[r2SCAN+rVV10] PtAgAsS2(010) surface [Cmc21, No. 36]: E_vac − E_VBM = 4.40 eV
[r2SCAN+rVV10] CoSrOSe(10-10) surface [P63mc, No. 186]: E_vac − E_VBM = 4.61 eV
[r2SCAN+rVV10] silver aluminum oxide AgAl5O8 [F-43m, No. 216], (100) surface plane: E_vac − E_VBM = 3.76 eV
[r2SCAN+rVV10] RbEuAsSe3 [P21/c], (100) surface: E_vac − E_VBM = 2.33 eV
[DFT-r2SCAN] potassium tin telluride K2SnTe3 [Cmce, No. 64], (110) surface plane: E_vac − E_VBM = 5.05 eV
[DFT-r2SCAN] barium platinum titanium oxide Ba6PtTi5O18 [P3m1, No. 156], (11-20) surface plane: E_vac − E_VBM = 5.57 eV
[DFT-r2SCAN] calcium zinc vanadium oxide Ca7ZnV8O16 [C2/m, No. 12], (10-1) surface plane: E_vac − E_VBM = 2.47 eV
[r2SCAN+rVV10] ScGeTe3(0001) surface [R-3, No. 148]: E_vac − E_VBM = 5.58 eV
[r2SCAN+rVV10] orthorhombic Ba2SiO4(001) surface [Pnma, No. 62]: E_vac − E_VBM = 4.06 eV
[DFT-r2SCAN] Sr3MgSi2O8 [C2/c], (310) surface: E_vac − E_VBM = 6.01 eV
[r2SCAN+U+rVV10] NiTeO3(001) surface [Pnma, No. 62]: E_vac − E_VBM = 5.94 eV
[DFT-r2SCAN] NaCu2O2 [Pnma], (001) surface: E_vac − E_VBM = 3.27 eV
[DFT-r2SCAN] cubic ZrSrO3(110) surface [Pm-3m, No. 221]: E_vac − E_VBM = 6.02 eV
[DFT-r2SCAN] strontium gallium tantalum oxide Sr2GaTaO6 [I4/m, No. 87], (121) surface plane: E_vac − E_VBM = 5.52 eV
[r2SCAN+rVV10] calcium tin oxide Ca2Sn3O8 [R-3m, No. 166], (0001) surface plane: E_vac − E_VBM = 4.37 eV
[DFT-r2SCAN] BiMg2O6As(130) surface [Cmcm, No. 63]: E_vac − E_VBM = 5.88 eV
[DFT-r2SCAN] zinc indium tin nitride ZnIn2SnN4 [I-42m, No. 121], (102) surface plane: E_vac − E_VBM = 5.15 eV
[r2SCAN+rVV10] α-SnSe [Pnma], (100) surface: E_vac − E_VBM = 4.70 eV [lab value: ionisation energy 4.92 eV (orthorhombic (GeS-type, Pnma), (100) face, XPS secondary cut-off)]
[DFT-r2SCAN] CaTi2O5 [Pbam], (111) surface: E_vac − E_VBM = 6.24 eV
[r2SCAN+rVV10] InZnGeAs3(010) surface [Cm, No. 8]: E_vac − E_VBM = 5.09 eV
[r2SCAN+rVV10] MgAl2GeN4 [I-42m], (102) surface: E_vac − E_VBM = 5.17 eV
[r2SCAN+rVV10] La2Te2S(130) surface [Cmc21, No. 36]: E_vac − E_VBM = 4.98 eV
[r2SCAN+rVV10] Ba3Zr2O7 [I4/mmm], (101) surface: E_vac − E_VBM = 4.08 eV
[DFT-r2SCAN] sodium lutetium titanium oxide NaLuTi2O6 [Pmn21, No. 31], (010) surface plane: E_vac − E_VBM = 6.89 eV